orthorhombic Al3GaP2AsSb [Pmm2] | GFN1-xTB (tight binding) | shear modulus (VRH average): 30.22 GPa | modulus of elasticity (Hill average): 79.19 GPa | maximum zone-centre phonon frequency ω_max of the modelled cell: 402.1 cm⁻¹ | ΔE_mix vs. Pmm2 Ga4P2AsSb and Pmm2 Al4P2AsSb: -27.30 meV per atom | isotropic Poisson ratio (VRH): 0.310 | hardness (Vickers, empirical estimate): 4.564 GPa
monoclinic CsRbK2Cl4 [P2/m] | BEEF-vdW | shear modulus (VRH average): 7.95 GPa | modulus of elasticity (Hill average): 20.24 GPa | isotropic Poisson ratio (VRH): 0.272 | polycrystalline longitudinal elastic wave velocity vl: 3.235 km/s | transverse elastic wave velocity in the polycrystal: 1.810 km/s
FePtNi10 [C2/m] | MACE-MPA-0 (machine-learned potential) | shear modulus (VRH average): 93.16 GPa | modulus of elasticity (Hill average): 243.9 GPa | maximum zone-centre phonon frequency ω_max of the modelled cell: 273.5 cm⁻¹ | ΔE_mix vs. Cmmm FeNi5 and Cmmm PtNi5: 9.406 meV per atom | isotropic Poisson ratio (VRH): 0.309 | polycrystalline longitudinal elastic wave velocity vl: 5.773 km/s
monoclinic Y5GaN6 [P2/m] | MACE-MPA-0 (machine-learned potential) | shear modulus (VRH average): 54.93 GPa | modulus of elasticity (Hill average): 145.5 GPa | isotropic Poisson ratio (VRH): 0.324 | polycrystalline longitudinal elastic wave velocity vl: 6.019 km/s | transverse elastic wave velocity in the polycrystal: 3.071 km/s | Debye temperature ΘD from the average sound velocity: 422.9 K
TiOsCoGa [F-43m] | HSE06 | shear modulus (VRH average): 138.6 GPa | modulus of elasticity (Hill average): 348.4 GPa | c11: 397.2 GPa | c12: 159.2 GPa | c44: 153.5 GPa | isotropic Poisson ratio (VRH): 0.257
orthorhombic GaAl3Sb2As2 [Pmm2] | PET-MAD-S 1.6 (machine-learned potential) | shear modulus (VRH average): 33.43 GPa | modulus of elasticity (Hill average): 84.13 GPa | maximum zone-centre phonon frequency ω_max of the modelled cell: 349.9 cm⁻¹ | ΔE_mix vs. Pmm2 GaAl3As4 and Pmm2 GaAl3Sb4: 33.27 meV per atom | isotropic Poisson ratio (VRH): 0.258 | hardness (Vickers, empirical estimate): 5.049 GPa
rhombohedral LuCoF6 [R-3] | PET-OMat-S (machine-learned potential) | shear modulus (VRH average): 20.44 GPa | modulus of elasticity (Hill average): 46.18 GPa | c11: 48.93 GPa | c12: -10.02 GPa | c13: 16.46 GPa | c33: 57.04 GPa
tetragonal ZrCuAg [P4/nmm] | EAM (force field) | shear modulus (VRH average): 25.59 GPa | modulus of elasticity (Hill average): 70.06 GPa | c11: 97.44 GPa | c12: 88.86 GPa | c13: 78.58 GPa | c33: 116.5 GPa
tetragonal Ba2ZrHfO6 [P4/mmm] | PBEsol | shear modulus (VRH average): 103.4 GPa | modulus of elasticity (Hill average): 257.6 GPa | c11: 339.0 GPa | c12: 83.59 GPa | c13: 83.57 GPa
TaCo2Cu [P4/mmm] | EAM (force field) (remark: doubtful: it relaxed to a cell whose proportions differ from the given one's by over 8%) | shear modulus (VRH average): 75.14 GPa | modulus of elasticity (Hill average): 201.6 GPa | c11: 261.3 GPa | c12: 173.0 GPa | c13: 188.7 GPa | c33: 286.3 GPa
Au2NiSn [P4/mmm] | MACE-MPA-0 (machine-learned potential) | shear modulus (VRH average): 15.84 GPa | modulus of elasticity (Hill average): 45.38 GPa | c11: 139.9 GPa | c12: 111.0 GPa | c13: 95.49 GPa | c33: 127.5 GPa
tetragonal YScAuAg [P4mm] | PET-MAD-S 1.6 (machine-learned potential) | shear modulus (VRH average): 31.80 GPa | modulus of elasticity (Hill average): 84.20 GPa | c11: 109.9 GPa | c12: 64.95 GPa | c13: 61.43 GPa | c33: 122.8 GPa
HfNb3Ga2N2 [P3m1] | SevenNet-0 (machine-learned potential) | shear modulus (VRH average): 44.15 GPa | modulus of elasticity (Hill average): 121.7 GPa | c11: 209.1 GPa | c12: 126.8 GPa | c13: 149.4 GPa | c33: 237.7 GPa
monoclinic Pb4SnSe5 [C2/m] | PET-MAD-S 1.6 (machine-learned potential) | shear modulus (VRH average): 22.70 GPa | modulus of elasticity (Hill average): 58.77 GPa | isotropic Poisson ratio (VRH): 0.294 | polycrystalline longitudinal elastic wave velocity vl: 3.194 km/s | transverse elastic wave velocity in the polycrystal: 1.724 km/s | Debye temperature ΘD from the average sound velocity: 186.1 K
Be2CdSe3 [Cc] | MACE-MPA-0 (machine-learned potential) | shear modulus (VRH average): 30.41 GPa | modulus of elasticity (Hill average): 78.56 GPa | maximum zone-centre phonon frequency ω_max of the modelled cell: 490.1 cm⁻¹ | isotropic Poisson ratio (VRH): 0.292 | polycrystalline longitudinal elastic wave velocity vl: 4.625 km/s | transverse elastic wave velocity in the polycrystal: 2.507 km/s
monoclinic CaN2Cl2 [C2/m] | vdW-DF-cx | shear modulus (VRH average): 5.04 GPa | modulus of elasticity (Hill average): 12.99 GPa | isotropic Poisson ratio (VRH): 0.288
chalcopyrite AgTlSe2 | LDA | shear modulus (VRH average): 13.70 GPa | modulus of elasticity (Hill average): 37.94 GPa | c11: 64.67 GPa | c12: 50.37 GPa | c13: 49.99 GPa | c33: 65.53 GPa
hexagonal Mg3CdO4 [P-6m2] | SevenNet-l3i5 (machine-learned potential) | shear modulus (VRH average): 40.79 GPa | modulus of elasticity (Hill average): 110.0 GPa | c11: 162.7 GPa | c12: 122.2 GPa | c13: 80.04 GPa | c33: 194.8 GPa
trigonal TaNbVN3 [P3] | PET-OMat-S (machine-learned potential) | shear modulus (VRH average): 142.6 GPa | modulus of elasticity (Hill average): 366.1 GPa | c11: 454.7 GPa | c12: 216.4 GPa | c13: 154.7 GPa | c33: 577.0 GPa
cubic Sr6ZrO8 [Fm-3m] | rigid-ion Morse (force field) | shear modulus (VRH average): 40.38 GPa | modulus of elasticity (Hill average): 101.8 GPa | c11: 140.1 GPa | c12: 36.26 GPa | c44: 34.11 GPa | isotropic Poisson ratio (VRH): 0.261
cubic SrPb3S4 [Pm-3m] | PET-OMAD-S (machine-learned potential) | shear modulus (VRH average): 27.15 GPa | modulus of elasticity (Hill average): 69.70 GPa | maximum zone-centre phonon frequency ω_max of the modelled cell: 204.4 cm⁻¹ | ΔE_mix vs. Fm-3m PbS and Fm-3m SrS: -14.02 meV per atom | isotropic Poisson ratio (VRH): 0.283 | polycrystalline longitudinal elastic wave velocity vl: 3.663 km/s
monoclinic Al3GaS2Se4 [Cm] | MACE-MPA-0 (machine-learned potential) | shear modulus (VRH average): 9.28 GPa | modulus of elasticity (Hill average): 24.88 GPa | maximum zone-centre phonon frequency ω_max of the modelled cell: 453.7 cm⁻¹ | ΔE_mix vs. I41md Ga2SSe2 and I41md Al2SSe2: 1.562 meV per atom | isotropic Poisson ratio (VRH): 0.340 | polycrystalline longitudinal elastic wave velocity vl: 3.496 km/s
orthorhombic V3Mo [Cmcm] | MACE-MPA-0 (machine-learned potential) | shear modulus (VRH average): 40.30 GPa | modulus of elasticity (Hill average): 113.7 GPa | isotropic Poisson ratio (VRH): 0.410 | polycrystalline longitudinal elastic wave velocity vl: 5.990 km/s | transverse elastic wave velocity in the polycrystal: 2.334 km/s | Debye temperature ΘD from the average sound velocity: 327.1 K
orthorhombic Hg4MnSe2Te3 [Imm2] | PET-OMat-S (machine-learned potential) (remark: not the ground state) | shear modulus (VRH average): 13.04 GPa | modulus of elasticity (Hill average): 34.99 GPa | isotropic Poisson ratio (VRH): 0.342 | polycrystalline longitudinal elastic wave velocity vl: 2.791 km/s | transverse elastic wave velocity in the polycrystal: 1.367 km/s | Debye temperature ΘD from the average sound velocity: 142.1 K
monoclinic Rb4PdPtSe4 [C2/m] | PBEsol | shear modulus (VRH average): 14.82 GPa | modulus of elasticity (Hill average): 38.21 GPa | maximum zone-centre phonon frequency ω_max of the modelled cell: 236.2 cm⁻¹ | ΔE_mix vs. Immm Rb2PdSe2 and Immm Rb2PtSe2: 1.569 meV per atom | isotropic Poisson ratio (VRH): 0.290 | polycrystalline longitudinal elastic wave velocity vl: 2.998 km/s
monoclinic MoTa2W3 [P2/m] | EAM (force field) | shear modulus (VRH average): 116.5 GPa | modulus of elasticity (Hill average): 304.0 GPa | isotropic Poisson ratio (VRH): 0.305 | polycrystalline longitudinal elastic wave velocity vl: 4.941 km/s | transverse elastic wave velocity in the polycrystal: 2.619 km/s | Debye temperature ΘD from the average sound velocity: 342.7 K
rhombohedral Pb7S3Se4 [R3m] | PBEsol | shear modulus (VRH average): 31.26 GPa | modulus of elasticity (Hill average): 79.11 GPa | c11: 96.05 GPa | c12: 28.98 GPa | c13: 43.88 GPa
RuAsSe [P21/c] | PET-OMAD-S (machine-learned potential) | shear modulus (VRH average): 91.13 GPa | modulus of elasticity (Hill average): 225.4 GPa | isotropic Poisson ratio (VRH): 0.237 | polycrystalline longitudinal elastic wave velocity vl: 5.694 km/s | transverse elastic wave velocity in the polycrystal: 3.343 km/s | Debye temperature ΘD from the average sound velocity: 426.5 K
Be [P63/mmc] | PET-OMAD-S (machine-learned potential) | shear modulus (VRH average): 133.7 GPa | modulus of elasticity (Hill average): 292.1 GPa | c11: 280.2 GPa | c12: 39.35 GPa | c13: 32.03 GPa | c33: 308.2 GPa [lab value: shear modulus = 150 GPa (polycrystal), Young's modulus = 300 GPa (bulk), C11 = 292.3 GPa (hcp, single crystal), C12 = 26.7 GPa (hcp, single crystal, 298 K), C13 = 14 GPa (single crystal, 300 K), C33 = 336 GPa (hexagonal, single crystal, 298 K, adiabatic)]
orthorhombic Sc2AlN3 [Immm] | PET-OMAD-S (machine-learned potential) | shear modulus (VRH average): 158.7 GPa | modulus of elasticity (Hill average): 382.2 GPa | isotropic Poisson ratio (VRH): 0.204 | polycrystalline longitudinal elastic wave velocity vl: 9.983 km/s | transverse elastic wave velocity in the polycrystal: 6.088 km/s | Debye temperature ΘD from the average sound velocity: 921.0 K
monoclinic Zn4CdS2Te3 [Cm] | PBEsol | shear modulus (VRH average): 24.27 GPa | modulus of elasticity (Hill average): 63.64 GPa | maximum zone-centre phonon frequency ω_max of the modelled cell: 304.5 cm⁻¹ | ΔE_mix vs. Imm2 Cd5S2Te3 and Imm2 Zn5S2Te3: -2.280 meV per atom | isotropic Poisson ratio (VRH): 0.311 | polycrystalline longitudinal elastic wave velocity vl: 4.051 km/s
monoclinic diniobium pentoxide [C2/m] | PBEsol (remark: doubtful: a label or description may not fit the structure that was computed) | shear modulus (VRH average): 23.19 GPa | modulus of elasticity (Hill average): 61.84 GPa [lab value: Nb2O5 (P2/m): shear modulus = 58.5 GPa (polycrystal, 295 K, sonic resonance); Nb2O5 (phase not stated): Young's modulus = 180 GPa (298 K)]